DFT-PBE predicts that neutral Va_Li in RbLi6BiO6 in R-3m, #166 (supercell size: 28 atoms) has a net spin moment of the cell of 0.932 μB and a largest spin moment on one atom of 0.106 μB.

r2SCAN+rVV10 predicts that a 2D sheet of SnSb2Se2Te2 in R3m, #160 (1 layer thick) has a mean distance to the nearest neighbour of 2.896 Å, a height between the outermost atoms of 11.15 Å and a lattice constant a of 4.165 Å.

DFT-PBE gives rhombohedral elemental bismuth a volume of 36.7 Å³ per atom. Experiment gives Bi (R-3m) a volume of 35.38 Å³/atom (diffraction).

DFT-PBEsol predicts that the (110) surface of Au in Im-3m (6.9 Å film) has a work function of 5.30 eV. In the lab, Au (fcc, Fm-3m) shows a work function of 5.2 eV (single crystal, (110) face).